First-principles data

MgGeN2 (magnesium germanium nitride) (space group R-3m) by SCAN -> hole effective mass (harmonic mean over directions) 0.672 m₀
YGaN2 (space group P-4m2), (001) in-plane biaxial strain of -1% by GGA-PBEsol -> hole effective mass (harmonic mean over directions) 1.348 m₀, polycrystalline shear modulus in the Voigt-Reuss-Hill approximation 30.04 GPa, Hill Young's modulus E_H 84.19 GPa, single-crystal elastic constant C11 235.4 GPa, single-crystal elastic constant C12 65.49 GPa
HfSiC2 (space group R3m), (0001) in-plane biaxial strain of -2.4% by r²SCAN (remark: doubtful) -> hole effective mass (harmonic mean over directions) 1.193 m₀
MgZnSe2 (space group P3m1) by DFT-LDA -> hole effective mass (harmonic mean over directions) 0.325 m₀
Al3AsSb2 (space group P3m1), +3% axial strain in the [0001] direction by WC (remark: doubtful: the gap is so narrow that the bands may be inverted) -> hole effective mass (harmonic mean over directions) 0.156 m₀
GaBP2 (space group P3m1) by GGA-PBE -> hole effective mass (harmonic mean over directions) 0.319 m₀
cubic SrF2 (space group Fm-3m), +1.5% biaxial strain in the (110) plane, other dimensions held by GGA-PBEsol (remark: doubtful) -> hole effective mass (harmonic mean over directions) 2.168 m₀
rock-salt strontium sulphide by GGA-PBEsol -> hole effective mass (harmonic mean over directions) 0.492 m₀
cubic cesium germanium tribromide by GGA-PBEsol -> hole effective mass (harmonic mean over directions) 0.032 m₀
AlB2N2P (space group I-4m2), +2.4% biaxial strain in the (001) plane, other dimensions held by GGA-PBEsol -> hole effective mass (harmonic mean over directions) 0.396 m₀, strain energy 15.88 meV/atom, mean in-plane normal stress in the tension-positive convention 10.95 GPa
antifluorite rubidium sulphide (space group Fm-3m) by MS2 (remark: doubtful) -> hole effective mass (harmonic mean over directions) 3.029 m₀
nantokite (cuprous chloride) by GGA-PBEsol -> hole effective mass (harmonic mean over directions) 0.684 m₀, polycrystalline shear modulus in the Voigt-Reuss-Hill approximation 10.42 GPa, Hill Young's modulus E_H 29.65 GPa, single-crystal elastic constant C11 71.79 GPa, single-crystal elastic constant C12 59.79 GPa; vs measured: hole mass = 1.8 m_e (from exciton reduced and total masses, exciton spectroscopy), shear modulus = 8.9 GPa, Young's modulus = 24.8 GPa, C11 = 45.4 GPa (single crystal, 300 K), C12 = 36.2 GPa (sphalerite, 300 K)